First-principles data

We ran DFT (PBEsol) on the (001) surface plane of tetragonal MgC2 (magnesium acetylide) (space group No. 139) (d_slab = 11.3 Å) and found that its IP is 6.80 eV.
We ran HSE06@PBE on the (11-20) surface of InAlPAs (space group R3m) (16.3 Å film) and found that its IP is 5.35 eV.
When a 2D sheet of rhombohedral molybdenum disulphide (3 monolayers) is calculated with DFT-LDA (remark: doubtful), the IP is 5.37 eV. Experimentally, MoS2 (2H monolayer, P63/mmc) has an ionisation energy of 6.02 eV (monolayer, UPS).
We ran DFT-LDA on rutile hafnia(001) (space group No. 136) (d_slab = 8.0 Å) and found that its IP is 5.59 eV.
When rutile titanium dioxide(100) (d_slab = 7.0 Å) is calculated with DFT-LDA, the IP is 8.08 eV. Experimentally, TiO2 (P42/mnm) has an ionisation energy of 8.2 eV ((110) face).
When the (110) surface of LaSO (space group Cmce) (10.9 Å film) is calculated with PBEsol+D3(BJ), the IP is 3.48 eV.
We ran DFT-LDA on alpha-lead(II) fluoride(001) (space group No. 62) (d_slab = 7.6 Å) and found that its IP is 6.54 eV.
When tetragonal Sr2ZrTiO6(100) (space group No. 87) (d_slab = 11.2 Å) is calculated with PBE+U, the IP is 5.90 eV.
When wurtzite mercury sulfide(10-10) (d_slab = 14.4 Å) is calculated with PBEsol+D3(BJ), the IP is 5.57 eV. When HgS (phase not stated) is measured, the ionisation energy is 5.9 eV (photoelectric threshold).
When a (110) film of InSb (about 9 Å thick, with P for the outermost Sb) is calculated with HSE06 hybrid DFT, the IP is 5.23 eV.
When the (110) surface of chalcopyrite LiInTe2 (space group I-42d) (6.9 Å film) is calculated with DFT (PBEsol), the IP is 5.43 eV.
When a substitutional Si impurity at the Sb site (Si_Sb) in a sheet of Sb2Te3 (antimony(III) telluride) (5.56% Si substitution) is calculated with HSE06 hybrid DFT, the IP is 5.19 eV.
We ran DFT-LDA on a sheet of orthorhombic GeS (space group Pnma) (5 layers) and found that its IP is 5.10 eV. Experiment gives GeS (orthorhombic layered, Pnma) an ionisation energy of 5.74 eV (XPS).
We ran optB88-vdW on a 2D sheet of α-tin monoxide (1 monolayer) and found that its IP is 5.56 eV. Experimentally, SnO (P4/nmm) has an ionisation energy of 4.65 eV (film, p-type, measured in air, photoelectron spectroscopy in air).
When rhombohedral PbSnSTe(11-20) (space group No. 160) (d_slab = 6.6 Å) is calculated with HSE06 hybrid DFT, the IP is 4.71 eV.
We ran HSE06@PBE on the (11-20) surface of GaAl2P3 (space group P3m1) (7.7 Å film) and found that its IP is 6.11 eV.